{"formula": "Ti6GaBSb", "sg": "P-6", "xc": "SevenNet-0 (machine-learned potential)", "remark": "without LO-TO splitting", "highest optical phonon frequency at Γ [1/cm]": 475}
{"formula": "Pb₂SeCTe₅", "sg": "#156", "case": "at 2 GPa", "xc": "rev-vdW-DF2", "cell parameter a [Å]": 4.106, "lattice constant c [Å]": 16.91, "crystallographic density D_x [g/cm3]": 7.693, "average nearest-neighbor distance [Å]": 2.874}
{"formula": "ZnSiN₂", "sg": "#187", "xc": "DFT (LDA)", "enthalpy of formation [eV per atom]": 0.08}
{"formula": "TiCo3", "sg": "I4/mmm", "xc": "DFT-PBEsol", "magnetic moment per atom [μB/atom]": 0.77}
{"formula": "indium copper oxide (In₃Cu₅O₄)", "sg": "#6", "case": "at 4 GPa", "xc": "DFT-PBEsol", "density of states within about 0.4 eV of the Fermi energy [states/eV per atom]": 0.191}
{"formula": "vanadium nickel nitride (VNi₃N)", "sg": "#221", "xc": "DFT-PBEsol", "density of states within about 0.2 eV of the Fermi energy [states/eV per atom]": 1.145, "spin polarisation near the Fermi level [%]": 21.52, "largest on-site spin moment [Bohr magnetons]": 1.897}
{"formula": "ordered Pb₂SnS₂Te₀.₅Se₀.₅", "sg": "#38", "case": "-0.5% biaxial strain in the (001) plane", "xc": "DFT-PBE", "average volume per atom [Å³ per atom]": 29.5}
{"formula": "MnFePd₂ intermetallic", "sg": "#123", "case": "on the lattice of MnFeNi2", "xc": "DFT-PBE", "average nearest-neighbor distance [Å]": 2.527, "average distance from the Pd site to its 12 nearest neighbors [Å]": 2.527}
{"formula": "Si3GeSn2", "sg": "I-4m2", "xc": "HSE06@PBE", "theoretical band gap [eV]": 0.80}
{"formula": "WSeO₆", "sg": "#123", "xc": "PET-OMat-S (machine-learned potential)", "C44 [GPa]": 74.95}
{"formula": "ordered In₀.₅Al₀.₅N", "sg": "#156", "case": "+1% uniaxial strain along [0001]", "xc": "DFT-PBE", "E_strained − E_unstrained [meV atom⁻¹]": 1.083, "tension-positive uniaxial stress [GPa]": 2.767}
{"formula": "lanthanum gold silicide (LaAu₂Si₂)", "sg": "#139", "case": "-1.5% biaxial strain in the (001) plane, other dimensions held", "xc": "MS2", "density of states within about 0.2 eV of the Fermi energy [states/eV per atom]": 0.253}
{"formula": "Cs2ZrF4I2", "sg": "P4/mmm", "xc": "PET-MAD-S 1.6 (machine-learned potential)", "average volume per atom [Å³ per atom]": 26.9}
{"formula": "GaSe", "sg": "C2/m", "xc": "LDA (VWN)", "direction-averaged hole mass m_h (harmonic mean) [m₀]": 0.289, "measured": "GaSe (phase not stated): hole mass 0.5 m_e (density-of-states, approximate value, p-type, Hall constant)"}
{"formula": "B1 NaH", "xc": "SevenNet-l3i5 (machine-learned potential)", "average volume per atom [Å³ per atom]": 14.0, "measured": "volume 14.53 Å³/atom (diffraction)"}
{"formula": "titanium telluride (TiTe₂)", "case": "two-dimensional (2D) nanosheet", "xc": "DFT-PBEsol", "density of states within about 0.2 eV of the Fermi energy [states/eV per atom]": 0.498}
{"formula": "PbFCl-type BaFI", "case": "-0.75% uniaxial strain along [110]", "xc": "PBE+D3(BJ)", "m_e* [m₀]": 0.44}
{"formula": "ordered Ba₀.₅Sr₀.₅HfO₃", "sg": "#25", "xc": "DFT-r2SCAN", "remark": "doubtful: it includes the strain energy of another functional's geometry", "enthalpy of formation [eV per atom]": -3.63}
{"formula": "ordered W₀.₂₅Mo₀.₇₅Se₂", "sg": "#187", "case": "-1% uniaxial strain along [1-100]", "xc": "PET-MAD-S 1.6+D3(BJ) (machine-learned potential)", "average volume per atom [Å³ per atom]": 20.6}
{"formula": "lithium niobium bismuth oxide (Li₂NbBiO₆)", "sg": "#148", "case": "-1% biaxial strain in the (11-20) plane", "xc": "DFT-PBEsol", "lowest ω_opt(Γ) (< 0 if imaginary) [1/cm]": 113.3}
{"formula": "PbCdS2", "sg": "P4/mmm", "xc": "r2SCAN+rVV10", "density of states within about 0.2 eV of the Fermi energy [states/eV per atom]": 0.101, "isotropic shear modulus μ (Hill approximation) [GPa]": 33.10, "aggregate Young's modulus Y (VRH) [GPa]": 85.45, "C11 [GPa]": 110.7, "C12 [GPa]": 65.15, "C13 [GPa]": 28.75}
{"formula": "zirconium nickel boride (Zr₃Ni₂₀B₆)", "sg": "#225", "xc": "DFT-PBE", "largest on-site spin moment [Bohr magnetons]": 0.000}
{"formula": "magnesium cadmium oxide (Mg₂CdO₃)", "sg": "#71", "case": "+1.5% biaxial strain in the (001) plane", "xc": "optB88-vdW", "theoretical direct band gap [eV]": 2.230}
{"formula": "Nb₃MoS₅Se₃", "sg": "#6", "xc": "MACE-MPA-0 (machine-learned potential)", "remark": "doubtful: it includes the strain energy of another functional's geometry", "enthalpy of formation [eV per atom]": -0.90}
{"formula": "strontium cobalt nickel arsenide (SrCo₃Ni₂As₃)", "sg": "#63", "xc": "DFT-PBE", "cell parameter a [Å]": 3.705, "unit-cell parameter b [Å]": 12.16, "lattice constant c [Å]": 11.96}
{"formula": "ordered Hf₀.₆Zr₀.₄N", "sg": "#139", "xc": "DFT (LDA)", "density of states within about 0.2 eV of the Fermi energy [states/eV per atom]": 0.312}
{"formula": "Cu3Au-type Ni₃Mn", "xc": "SevenNet-0 (machine-learned potential)", "average volume per atom [Å³ per atom]": 11.3, "measured": "volume 11.60 Å³/atom (diffraction)"}
{"formula": "TaVN2", "sg": "Cm", "xc": "MACE-MPA-0 (machine-learned potential)", "remark": "doubtful: it relaxed to a cell whose proportions differ from the given one's by over 8%", "isotropic shear modulus μ (Hill approximation) [GPa]": 33.51, "aggregate Young's modulus Y (VRH) [GPa]": 92.82, "VRH Poisson's ratio": 0.385, "polycrystalline P-wave velocity [km s⁻¹]": 4.364, "aggregate shear-wave velocity V_S [km s⁻¹]": 1.889, "Debye temperature Θ_D from the average sound velocity [K]": 281.6}
{"formula": "ordered In₀.₅Ga₀.₅As₀.₅P₀.₅", "sg": "#8", "case": "-2% biaxial strain in the (010) plane", "xc": "SCAN", "theoretical band gap [eV]": 0.48}
{"formula": "CoCuAl₂ intermetallic", "sg": "#123", "xc": "DFT-PBEsol", "enthalpy of formation [eV per atom]": -0.43}
{"formula": "Th₂PO₂I", "sg": "#99", "xc": "DFT-PBEsol", "crystallographic density D_x [g/cm3]": 8.607, "average nearest-neighbor distance [Å]": 2.602, "cell parameter a [Å]": 4.009, "lattice constant c [Å]": 7.852, "average distance from the P site to its 13 nearest neighbors [Å]": 3.327}
{"formula": "AlBNP", "sg": "#187", "case": "+3% shear strain between [1-100] and [11-20]", "xc": "DFT (LDA)", "lowest ω_opt(Γ) (< 0 if imaginary) [1/cm]": 48.23}